tetragonal As1 Nb1 (I41md) by DFT-r2SCAN => elastic constant C44 71.13 GPa, Poisson's ratio (Hill) 0.284, longitudinal sound speed in the polycrystalline material 6.019 km s⁻¹, speed of sound (shear waves, polycrystal) 3.307 km s⁻¹, Debye temperature from elastic wave velocities 421.9 K; vs measured: Debye temperature = 450 K (Weyl semimetal phase, single crystal, calorimetric, thermal relaxation calorimetry)
Zn4Bi3Sb (P-6m2) by MACE-MPA-0 (machine-learned potential) => elastic constant C44 14.28 GPa, Poisson's ratio (Hill) 0.416, longitudinal sound speed in the polycrystalline material 2.697 km s⁻¹, speed of sound (shear waves, polycrystal) 1.021 km s⁻¹, Debye temperature from elastic wave velocities 118.4 K
Cd3MgCo2O6 (P31m) by PET-OMat-S (machine-learned potential) (remark: not the ground state) => elastic constant C44 23.22 GPa, Poisson's ratio (Hill) 0.381, longitudinal sound speed in the polycrystalline material 5.034 km s⁻¹, speed of sound (shear waves, polycrystal) 2.204 km s⁻¹, Debye temperature from elastic wave velocities 303.4 K
tetragonal Ba2 O6 Sn1 Zr1 (P4/mmm), same cell size and shape as Sr2ZrSnO6 by SevenNet-l3i5 (machine-learned potential) => elastic constant C44 90.65 GPa
Cu (Fm-3m) by DFT-PBE => elastic constant C44 78.06 GPa, Poisson's ratio (Hill) 0.338, longitudinal sound speed in the polycrystalline material 4.840 km s⁻¹, speed of sound (shear waves, polycrystal) 2.393 km s⁻¹, Debye temperature from elastic wave velocities 349.4 K; vs measured: C44 = 75 GPa (cubic, single crystal, 298 K), Poisson's ratio = 0.36 (298 K), longitudinal speed of sound = 4700 m/s (mean value), transverse speed of sound = 2.326 km/s (fcc, resonant ultrasound spectroscopy), Debye temperature = 310 K (fcc, 298 K)
gray antimony (Sb), R-3m starting geometry by DFT (LDA) => elastic constant C44 43.99 GPa, Poisson's ratio (Hill) 0.231, longitudinal sound speed in the polycrystalline material 3.637 km s⁻¹, speed of sound (shear waves, polycrystal) 2.152 km s⁻¹, Debye temperature from elastic wave velocities 228.9 K; vs measured: C44 = 39.5 GPa (single crystal, 298 K), Poisson's ratio = 0.33 (293 K), longitudinal speed of sound = 3.4 km/s (solid, probably near melting point), transverse speed of sound = 1.73 km/s (293 K), Debye temperature = 211.15 K
trigonal In2 P1 Sb1 (P3m1) by PET-OMAD-S (machine-learned potential) => elastic constant C44 19.40 GPa, Poisson's ratio (Hill) 0.312, Vickers hardness predicted by an empirical model 3.261 GPa, longitudinal sound speed in the polycrystalline material 3.848 km s⁻¹, speed of sound (shear waves, polycrystal) 2.013 km s⁻¹, Debye temperature from elastic wave velocities 216.3 K
hexagonal As2 Se3 V3 (P-62m) by PET-OMat-S (machine-learned potential) (remark: not the ground state) => elastic constant C44 10.59 GPa
hexagonal B6 Mo2 Ta1 (P6/mmm) by PET-OMAD-S (machine-learned potential) => elastic constant C44 176.2 GPa
tetragonal Ba2 Nb1 O6 Zr1 (P4/mmm) by MACE-MPA-0 (machine-learned potential) => elastic constant C44 64.58 GPa, Poisson's ratio (Hill) 0.284, longitudinal sound speed in the polycrystalline material 6.346 km s⁻¹, speed of sound (shear waves, polycrystal) 3.486 km s⁻¹, Debye temperature from elastic wave velocities 470.4 K
rhombohedral Pb1 S2 Sn1 (R-3m) by DFT (LDA) => elastic constant C44 57.41 GPa, Poisson's ratio (Hill) 0.255, longitudinal sound speed in the polycrystalline material 4.104 km s⁻¹, speed of sound (shear waves, polycrystal) 2.354 km s⁻¹, Debye temperature from elastic wave velocities 270.7 K
tetragonal S4 Si1 Sn1 (I-4) by PET-OMat-S (machine-learned potential) => elastic constant C44 16.75 GPa
trigonal Gd1 N3 Y2 (P-3m1) by DFT-PBEsol => elastic constant C44 123.8 GPa, largest local magnetic moment (spin contribution) 6.787 μB, Poisson's ratio (Hill) 0.206, longitudinal sound speed in the polycrystalline material 6.785 km s⁻¹, speed of sound (shear waves, polycrystal) 4.128 km s⁻¹, Debye temperature from elastic wave velocities 556.6 K
TiSiC2 (R3m) by SevenNet-l3i5 (machine-learned potential) => elastic constant C44 35.52 GPa, Poisson's ratio (Hill) 0.331
Ag (Fm-3m) by DFT-PBE => elastic constant C44 46.69 GPa; vs measured: C44 = 45.4 GPa (fcc, single crystal, 298 K, adiabatic)
tetragonal Au1 In1 (P4/mmm), relaxed from Cmmm by PET-OMat-S (machine-learned potential) => elastic constant C44 0.82 GPa, energy difference ΔE with respect to the P4/mmm phase 0.69 meV/atom, Poisson's ratio (Hill) 0.470, longitudinal sound speed in the polycrystalline material 2.401 km s⁻¹, speed of sound (shear waves, polycrystal) 0.574 km s⁻¹, Debye temperature from elastic wave velocities 70.33 K